First-principles data

monoclinic AgInSn in Cm, no. 8, (010)-plane biaxial strain: +2% / RPBE / density of states N(E) averaged over approximately E<sub>F</sub> ± 0.2 eV 0.454 states/eV per atom
trigonal W<sub>2</sub>Re<sub>2</sub>SeTe<sub>7</sub> in P3m1, no. 156 / rev-vdW-DF2 / mass per unit volume 9.553 g cm⁻³ / average nearest-neighbor distance 2.692 Å / a-axis length 3.541 Å / lattice parameter c 27.41 Å / mean Re-site bond distance (CN = 6) 2.698 Å
cubic LiMgPtSn in F-43m, no. 216 / PET-MAD-S 1.6 (machine-learned potential) / formation energy from the elements -0.7 eV/atom
cubic Ba<sub>4</sub>Bi<sub>3</sub> in I-43d, no. 220 / r²SCAN / atomic volume 43 A^3/atom [measured: volume 41.94 Å³/atom (diffraction)]
cubic Mg<sub>4</sub>PbSiO<sub>8</sub> in F-43m, no. 216, ε<sub>biax</sub> = +3% in the (111) plane, all other strains zero / GGA-PBEsol / strain-induced change in total energy 18.79 meV/atom / mean in-plane stress σ<sub>∥</sub> (positive = tensile) 9.114 GPa
W<sub>2</sub>MoS<sub>6</sub>, sheet, +4.8% uniaxial strain along the shortest lattice vector / r²SCAN / directionally averaged hole effective mass (harmonic mean) 1.973 m₀
orthorhombic IrNiGe<sub>2</sub> in Pmc2<sub>1</sub>, no. 26 / GGA-PBE (remark: doubtful: it includes the strain energy of another functional's geometry) / formation energy from the elements -0.3 eV/atom
ordered In0.5Ga0.5AlO3 in No. 146, uniaxial strain ∥ [0001]: -1% / r²SCAN / atomic volume 10 A^3/atom
S in P3121 / GGA-PBEsol (remark: doubtful) / Poisson's ratio ν<sub>H</sub> in the Hill approximation 0.255 [measured: S (amorphous, glassy): Poisson's ratio 0.379 (273 K)]
cuprite dicopper oxide, under uniaxial strain of +1.5% in the [111] direction / PBE+U / theoretical band-gap energy 0.8 eV [measured: unstrained Cu2O (Pn-3m): band gap 2.2 eV (0 K)]
BaSrTi2O6 in Fm-3m / GGA-PBE / theoretical band-gap energy 1.9 eV [measured: Ba0.5Sr0.5TiO3 (alloy, Pm-3m): optical gap 3.96 eV (film)]
cubic Cr<sub>3</sub>Ga in Pm-3n, no. 223 / SevenNet-0 (machine-learned potential) / atomic volume 12 A^3/atom [measured: volume 12.58 Å³/atom (diffraction)]
hexagonal titanium(IV) oxide in P6<sub>4</sub>22, no. 181, (0001)-plane biaxial strain: -2% / Buckingham (force field) / strain-induced change in total energy 1.964 meV/atom / mean in-plane stress σ<sub>∥</sub> (positive = tensile) -0.731 GPa
orthorhombic WMo in Cmmm, no. 65, (010)-plane biaxial strain: +0.75% / LAK / density of states N(E) averaged over approximately E<sub>F</sub> ± 0.2 eV 0.442 states/eV per atom / average band velocity magnitude at E<sub>F</sub> 7.944 10⁵ m/s / mean in-plane stress σ<sub>∥</sub> (positive = tensile) 3.440 GPa
L12 Au3Ni in Pm-3m, at 2 GPa / EAM (force field) (remark: without LO-TO splitting) / highest phonon wavenumber at q = 0 (without LO–TO splitting) 161 1/cm
trigonal Na<sub>2</sub>Li<sub>2</sub>Se<sub>3</sub>S in P3m1, no. 156 / r2SCAN+D4 (remark: doubtful: it includes the strain energy of another functional's geometry) / formation energy from the elements -1.0 eV/atom
monoclinic TiMoH in Cm, no. 8 / GGA-PBEsol / a-axis length 4.741 Å / unit-cell edge length b 3.087 Å / lattice parameter c 4.563 Å / mass per unit volume 7.254 g cm⁻³ / average nearest-neighbor distance 1.855 Å / β angle of the conventional unit cell 96.89 degrees
monoclinic VTiSi<sub>2</sub> in P2<sub>1</sub>/m, no. 11 / MACE-MPA-0 (machine-learned potential) / Voigt–Reuss–Hill shear modulus 95.61 GPa / E<sub>Hill</sub> 236.4 GPa
monoclinic HfWO<sub>5</sub> in Pm, no. 6, under uniaxial strain of +2.4% in the [001] direction / r²SCAN / atomic volume 14 A^3/atom
Bi<sub>2</sub>In<sub>2</sub>SeTe<sub>5</sub>, sheet / GGA-PBEsol (remark: doubtful) / ionization potential (IP) 5.2 eV
gamma-tungstic oxide / GGA-PBE / atomic volume 14 A^3/atom [measured: volume 13.22 Å³/atom (diffraction)]
rhombohedral Sc<sub>5</sub>AlN<sub>6</sub> in R32, no. 155 / WC / theoretical band-gap energy 0.6 eV
CoCu in P-6m2 / SevenNet-0 (machine-learned potential) / Voigt–Reuss–Hill shear modulus 48.11 GPa / E<sub>Hill</sub> 129.8 GPa / single-crystal elastic constant C11 226.9 GPa / single-crystal elastic constant C12 132.1 GPa / single-crystal elastic constant C13 85.81 GPa / single-crystal elastic constant C33 231.3 GPa
rhombohedral Ga<sub>2</sub>PAs in R3m, no. 160 / GGA-PBEsol / a-axis length 3.923 Å / lattice parameter c 38.46 Å / mass per unit volume 4.767 g cm⁻³ / average nearest-neighbor distance 2.385 Å